{"formula": "Mg2GeSiO6", "sg": "Cc", "case": "uniaxially strained by +1.2% along [001]", "xc": "PBE0@PBE", "calculated smallest direct gap [eV]": 6.220}
{"formula": "RuO4", "sg": "C2/c", "xc": "rSCAN", "calculated smallest direct gap [eV]": 2.941}
{"formula": "GeBr4", "sg": "I-42m", "case": "pressure: 1.5 GPa", "xc": "HSE06+D3", "calculated smallest direct gap [eV]": 4.263, "hole mass (harmonic mean over directions) [m_e]": 1.486}
{"formula": "Rb5AuO2Se", "sg": "P4/mmm", "xc": "DFT-PBEsol", "calculated smallest direct gap [eV]": 1.408}
{"formula": "KZn2I5", "sg": "C2", "xc": "DFT-r2SCAN", "calculated smallest direct gap [eV]": 3.501}
{"formula": "cyclododecasulfur (S)", "xc": "HSE06+D3(BJ)", "calculated smallest direct gap [eV]": 3.405}
{"formula": "Mg2Si2SbPAs2", "sg": "P1", "xc": "DFT-HSE06", "calculated smallest direct gap [eV]": 1.497}
{"formula": "K2NiF4-type Sr2SnO4", "sg": "I4/mmm", "case": "uniaxially strained by -3% along [110]", "xc": "optB86b-vdW", "calculated smallest direct gap [eV]": 3.381, "experiment": "unstrained Sr2SnO4 (Cmce): optical gap 4.6 eV (roughly, at an unstated temperature, by optical absorption)"}
{"formula": "Y3TaO7", "sg": "Cmcm", "case": "applied [001]–[100] shear of +4.5%", "xc": "GW (G₀W₀@r2SCAN)", "calculated smallest direct gap [eV]": 5.594}
{"formula": "B2NP", "sg": "Pmma", "xc": "HSE06+D3(BJ)", "calculated smallest direct gap [eV]": 1.322}
{"formula": "Mg2SnCdTe4", "sg": "C2/m", "xc": "HLE17", "remark": "doubtful: the gap is so narrow that the bands may be crossed or inverted", "calculated smallest direct gap [eV]": 1.351}
{"formula": "YBrClI", "sg": "P-1", "xc": "DFT-HSE06", "calculated smallest direct gap [eV]": 3.576}
{"formula": "Pb2Mg2SeTe3", "sg": "P-4m2", "xc": "HSEsol", "calculated smallest direct gap [eV]": 1.521, "hole mass (harmonic mean over directions) [m_e]": 0.619}
{"formula": "C3S2", "sg": "Cmce", "xc": "B1WC", "calculated smallest direct gap [eV]": 2.777}
{"formula": "HgGaCl4", "sg": "P-1", "case": "uniaxially strained by +2.4% along [100]", "xc": "DD-PBE0", "calculated smallest direct gap [eV]": 5.268}
{"formula": "NaSrLaBr6", "sg": "P3", "xc": "DFT-HSE06", "calculated smallest direct gap [eV]": 5.235}
{"formula": "MgCd2Zn3Te6", "sg": "Cm", "case": "ε_biax = -2.25% in the (010) plane", "xc": "GW (G₀W₀@r2SCAN)", "calculated smallest direct gap [eV]": 2.061}
{"formula": "CdO", "sg": "Fm-3m", "xc": "DFT-HSE06", "calculated smallest direct gap [eV]": 2.161, "experiment": "smallest direct gap 2.29 eV (polycrystal, optical, degenerate n-type, annealed at 1000 C, Burstein-shifted, photocurrent spectroscopy)"}
{"formula": "BN", "sg": "P-6m2", "case": "uniaxially strained by +3% along [1-100]", "xc": "GFN1-xTB (tight binding)", "calculated smallest direct gap [eV]": 3.871, "experiment": "BN (hexagonal (layered), P63/mmc): smallest direct gap 6.42 eV (film, 300 K, photocurrent excitation spectroscopy)"}
{"formula": "Sr5Bi2OS", "sg": "P4/mmm", "xc": "DSH", "calculated smallest direct gap [eV]": 1.521}
{"formula": "SrGe2Se3", "sg": "Immm", "xc": "DFT-HSE06", "calculated smallest direct gap [eV]": 1.480}
{"formula": "PbSnO3", "sg": "C2/m", "xc": "DFT-HSE06", "calculated smallest direct gap [eV]": 3.143, "experiment": "PbSnO3 (Fd-3m): band gap 2.8 eV (powder, UV-vis diffuse reflectance)"}
{"formula": "C2H4S2", "sg": "Pna21", "xc": "N12", "calculated smallest direct gap [eV]": 2.277}
{"formula": "KAuCdTe2", "sg": "P2/c", "xc": "DFT-HSE06", "calculated smallest direct gap [eV]": 2.830}